- rhombohedral Ca₃Gd₄O₉ (space group R3), point defect Bi_Ca (site 3 of 3), 1 out of 6: SevenNet-l3i5 (machine-learned potential) substitution energy 4.53 eV
- orthorhombic Rh₅Ge₂Si (space group Pbam): LDA density of states N(E) averaged over approximately EF ± 0.4 eV 0.517 states/eV per atom
- SnGe2SiSeS7 (space group P1): r2SCAN formation energy from the elements -0.49 eV/atom
- orthorhombic La₃B₂N₄(100) (space group Immm), 3.6 Å thick: HSEsol+SOC electron work function 2.58 eV
- monoclinic Ba₆IrO₂ (space group C2/m), point defect Sr_Ba (next to 3 O), 1 out of 18: r2SCAN density of states N(E) averaged over approximately EF ± 0.4 eV 0.652 states/eV per atom
- orthorhombic NbCoAl(010) (space group Pnma), 7.7 Å thick: PBEsol density of states N(E) averaged over approximately EF ± 0.2 eV 0.745 states/eV per atom
- orthorhombic CsAlSe₂ (space group Ama2): r2SCAN cell volume per atom 38.8 Å³ per atom
- monoclinic In₄S₃Se₃ (space group C2), point defect As_Se (site 2 of 2), 1 out of 9: HSE06 theoretical energy separation between the highest filled and lowest empty states 0.000 eV
- VPd3 (space group Pm-3m): r2SCAN+SOC magnetic moment per atom 0.35 μB per atom
- 12H-CdI₂ (space group P3̄m1), 2D sheet, 1-layer-thick film: rev-vdW-DF2 valence band maximum below the vacuum level 6.44 eV
- tetragonal CaPdAuAg(100) (space group I4̄m2), 4.2 Å thick: r2SCAN theoretical VBM–CBM gap 0.00 eV
- monoclinic BaIn₄Sb₂(010) (space group C2/m), 7.6 Å thick: HSE06 electron work function 3.70 eV
- tetragonal La₂Ni₂O₅ (space group P4₂/m): HSE06 theoretical VBM–CBM gap 3.34 eV
- trigonal Zr₂N₂S (space group P3̄m1): LDA theoretical VBM–CBM gap 0.51 eV [measured: Zr2N2S (P63/mmc): optical gap = 2.9 eV (film, nanostructure, 99 nm, ellipsometry)]
- hexagonal BeY₃CrS₇ (space group P6₃), point defect Sb_S (site 2 of 3), 1 out of 14: PBEsol+DMFT (remark: not the ground state) largest screened d-shell local moment in the paramagnetic phase 3.145 μ_B, max. d-shell μ_inst 3.388 μ_B
- tetragonal SrScPt₂Zn (space group I4̄m2): PET-MAD-S 1.6 (machine-learned potential) (remark: without LO-TO splitting) maximum zone-center phonon frequency (no LO-TO splitting) 254 1/cm